Calculated properties

We ran PBE on Fe2 Ta1 in Fd$\bar{3}$m, cubic and found that its N(E) within ~0.2 eV of E$_{F}$ is 1.281 states/eV per atom, its spin polarization P close to the Fermi level is -18.32 % and its largest atomic spin magnetic moment is 1.327 μB. In the lab, TiPtSn (F-43m) shows a volume of 19.48 Å³/atom (diffraction). We ran r2SCAN on half-Heusler TiPtSn in F$\bar{4}$3m, cubic and found that its V/N is 19.7 Å^3/atom. When Ge1 O8 Ti3 in R3m, rhombohedral is calculated with GFN1-xTB (tight binding) (remark: doubtful), the electron effective mass is 2.14 m_e. When Cs2CdTe2O6 in R-3m is calculated with PBEsol, the V/N is 19.9 Å^3/atom. When Cd6SeSTe4 in P3 is calculated with r2SCAN, the cell length a is 7.799 angstrom, the c is 7.375 angstrom, the ρ is 5.538 g/cc, the avg. NN distance r$_{NN}$ is 2.688 angstrom, the d$_{min}$(S–first shell) is 2.555 angstrom and the d$_{max}$ from S to its first coordination shell is 2.595 angstrom. When Cd4 S5 Te1 Zn2 in P3m1, trigonal is calculated with Stillinger-Weber (force field), the V/N is 24.5 Å^3/atom. When Mo1 Nb1 S3 Se1 in P3m1, trigonal is calculated with LDA (VWN), the N(E) within ~0.4 eV of E$_{F}$ is 0.365 states/eV per atom. When Co1 Si1 Ti1 in P$\bar{6}$2m, hexagonal is calculated with r2SCAN, the N(E) within ~0.2 eV of E$_{F}$ is 0.657 states/eV per atom.